Calculated properties

Compound & Symmetry & System & experimental value & Method & Remark & Result \\
\hline
PtCo4Ni & P3m1 & - & - & MS-PBEl & - & density of states within about 0.2 eV of the Fermi energy 0.778 states/eV per atom; spin polarisation near the Fermi level -60.85 %; largest local spin magnetic moment μ$_{spin}$ 1.932 Bohr magnetons \\
InGa$_{2}$ & I4/mmm & uniaxially strained by +1% along [100] & - & LDA & doubtful: the k-mesh, or the interpolation on it, may be too coarse & density of states within about 0.2 eV of the Fermi energy 0.381 states/eV per atom; mean Fermi speed 11.52 10⁵ m/s \\
O & I4/mmm & at p = 2 GPa & - & vdW-DF2 & - & density of states within about 0.2 eV of the Fermi energy 0.462 states/eV per atom; mean Fermi speed 4.805 10⁵ m/s \\
Ir$_{4}$Hg$_{3}$Si & I4/mmm & - & - & r2SCAN & - & density of states within about 0.2 eV of the Fermi energy 0.597 states/eV per atom \\
SrIr2Si2 & I4/mmm & -3% uniaxial strain along [100] & - & TASK & - & density of states within about 0.2 eV of the Fermi energy 0.231 states/eV per atom \\
WCo5 & Cmmm & - & - & LDA & - & density of states within about 0.2 eV of the Fermi energy 1.401 states/eV per atom; spin polarisation near the Fermi level -19.30 %; largest local spin magnetic moment μ$_{spin}$ 0.962 Bohr magnetons \\
Ba$_{2}$DyBiO$_{6}$ & Fm$\bar{3}$m & at p = 4 GPa & - & PBEsol+SOC & - & density of states within about 0.2 eV of the Fermi energy 0.368 states/eV per atom; largest local spin magnetic moment μ$_{spin}$ 4.809 Bohr magnetons; max. abs. orbital moment on a single atom 2.150 Bohr magnetons \\
TaS2 & Fmm2 & - & - & r²SCAN+D3(BJ)-ATM & - & density of states within about 0.2 eV of the Fermi energy 0.752 states/eV per atom; mean Fermi speed 2.675 10⁵ m/s \\
TiNbSn$_{2}$As$_{2}$ & P4mm & - & - & revTPSS & - & density of states within about 0.2 eV of the Fermi energy 0.332 states/eV per atom \\
Ti$_{3}$Nb$_{3}$Pt$_{2}$ & R32 & - & - & HSE06 & - & density of states within about 0.2 eV of the Fermi energy 0.377 states/eV per atom \\
K$_{2}$FeRuO$_{6}$ & R3m & - & - & r2SCAN & - & density of states within about 0.2 eV of the Fermi energy 0.161 states/eV per atom; spin polarisation near the Fermi level 14.90 %; largest local spin magnetic moment μ$_{spin}$ 1.707 Bohr magnetons \\
Ir$_{4}$CuAl$_{3}$ & Pmmm & - & - & PBEsol & - & density of states within about 0.2 eV of the Fermi energy 0.381 states/eV per atom; shear modulus (VRH average) 116.3 GPa; E$_{Hill}$ 302.3 GPa; Poisson's ratio (Hill) 0.299; v$_{L}$ (polycrystal) 5.315 km/s; speed of sound (shear waves, polycrystal) 2.843 km/s \\
CoNi3Si2 & P-6m2 & - & - & PBEsol & - & density of states within about 0.2 eV of the Fermi energy 0.629 states/eV per atom \\
HfZrIr6B & F-43m & +3% biaxial strain in the (001) plane, other dimensions held & - & BEEF-vdW & - & density of states within about 0.2 eV of the Fermi energy 0.454 states/eV per atom \\
V$_{4}$Mn$_{5}$ & I4/mmm & - & - & r2SCAN & - & density of states within about 0.2 eV of the Fermi energy 0.853 states/eV per atom \\
Ta$_{2}$Nb$_{2}$C$_{5}$ & Cm & +2.4% biaxial strain in (001), no Poisson relaxation & - & TM & - & density of states within about 0.2 eV of the Fermi energy 0.385 states/eV per atom \\
NbRu$_{3}$ & I4/mmm & - & - & WC & - & density of states within about 0.2 eV of the Fermi energy 1.076 states/eV per atom; mean Fermi speed 4.352 10⁵ m/s \\
Ti2Pt3 & Cmcm & - & - & PBEsol & - & density of states within about 0.2 eV of the Fermi energy 0.653 states/eV per atom \\
Sn3Te2Se & R32 & - & - & HSE06 & - & density of states within about 0.2 eV of the Fermi energy 0.286 states/eV per atom \\
trigonal Ba1 Ir1 Sr1 Zn6 & P3m1 & - & - & r2SCAN & - & density of states within about 0.2 eV of the Fermi energy 0.448 states/eV per atom; shear modulus (VRH average) 16.28 GPa; E$_{Hill}$ 42.64 GPa; c$_{11}$ 49.63 GPa; c$_{12}$ 18.46 GPa; c$_{13}$ 38.12 GPa \\
Ce2Ir3PdSi4 & P-4m2 & at 5 GPa & - & PBEsol & doubtful: the average over energy may be far from the value at the Fermi level itself, and can even change the other way & density of states within about 0.2 eV of the Fermi energy 0.986 states/eV per atom \\
UAu2 & Cmcm & - & UAu2 (P6/mmm): ordered moment = 1 μB (for U, 2 K, magnetometry and neutron diffraction) & PBEsol & - & density of states within about 0.2 eV of the Fermi energy 2.787 states/eV per atom; spin polarisation near the Fermi level 74.16 %; largest local spin magnetic moment μ$_{spin}$ 2.148 Bohr magnetons \\
Au$_{7}$Al & P$\bar{1}$ & - & - & HISS & - & density of states within about 0.2 eV of the Fermi energy 0.227 states/eV per atom \\
PtTe$_{2}$ & P2$_{1}$/c & - & - & rev-vdW-DF2 & - & density of states within about 0.2 eV of the Fermi energy 0.435 states/eV per atom; shear modulus (VRH average) 23.66 GPa; E$_{Hill}$ 64.09 GPa; Poisson's ratio (Hill) 0.354 \\